First-principles data

RePtNiGa in F-43m, no. 216 was studied in DFT (PBE) (remark: not the ground state), where its mean atomic volume equals 14.3 Å³ per atom.

Within rigid-ion Morse (force field), ZrGe3O8 in P2/m, no. 10 is found to have a minimum optical phonon frequency ω_min at the Γ point (imaginary modes negative) of 143.8 cm-1.

FeCr2Se4 in C2/m (-1.5% biaxial strain in the (010) plane) was studied in DFT (PBEsol), where its electronic density of states near the Fermi level (within about 0.2 eV) equals 0.833 states/eV per atom.

Within PET-OMAD-S (machine-learned potential), rhombohedral BaTiO3 in R3m (+3% biaxial strain in the (0001) plane) is found to have an E_strain of 20.09 meV/atom and an average in-plane normal stress (+ tensile, − compressive) of 7.796 GPa.

Within vdW-DF-C09, Ni3Ag2Cu3In4 in P3m1 (remark: doubtful: it includes the strain energy of another functional's geometry) is found to have an E_f of 0.07 eV atom⁻¹.

Au4CuAl5 in P-6m2, no. 187 was studied in r2SCAN+rVV10 (remark: doubtful: it includes the strain energy of another functional's geometry), where its E_f equals -0.17 eV atom⁻¹.

anatase-type ZrO2 (-2.25% uniaxial deformation along [001]) was studied in DFT (PBEsol), where its E_strain equals 3.076 meV/atom and its uniaxial tensile stress (negative in compression) equals -2.915 GPa.

GaScN2 in P3m1, no. 156 (constrained to the GaAlN2 lattice) was studied in GW (G0W0 from PBE), where its computed bandgap equals 3.98 eV.

Within Stillinger-Weber (force field), a freestanding sheet of WSTe (remark: without LO-TO splitting) is found to have a top zone-centre optical mode of 484 cm-1.

NiCu4 in R-3m, no. 166 (+1.2% uniaxial deformation along [0001]) was studied in MEAM (force field), where its E_strain equals 1.172 meV/atom and its uniaxial tensile stress (negative in compression) equals 2.693 GPa.

Within PET-OMat-S (machine-learned potential), CoNiGeSi in Pmn21 (-1.2% biaxial strain in the (001) plane) is found to have an E_strain of 2.895 meV/atom and an average in-plane normal stress (+ tensile, − compressive) of -3.102 GPa.

CdZnGa4O8 in F-43m, no. 216 was studied in DFT (PBEsol), where its minimum optical phonon frequency ω_min at the Γ point (imaginary modes negative) equals 125.7 cm-1, its average electronic part of the relative permittivity equals 4.382, its static refractive index n(0) averaged over directions equals 2.093 and its extraordinary minus ordinary refractive index equals 0.000.

When GeO2 (P42/mnm) is measured, the volume is 9.22 Å³/atom (diffraction). GeO2 in P213 was studied in DFT (LDA) (remark: doubtful), where its mean atomic volume equals 15.2 Å³ per atom.

Within DFT (r2SCAN), HfTiO4 in P-3m1, no. 164 is found to have a mean atomic volume of 26.9 Å³ per atom.

Ti5Pt5Ge3Si2 in R3m was studied in LAK, where its CBM effective mass equals 0.57 mₑ.

Within MACE-MPA-0 (machine-learned potential), Li3InAs2Mo2O14 in P-1, no. 2 is found to have a mean atomic volume of 12.6 Å³ per atom.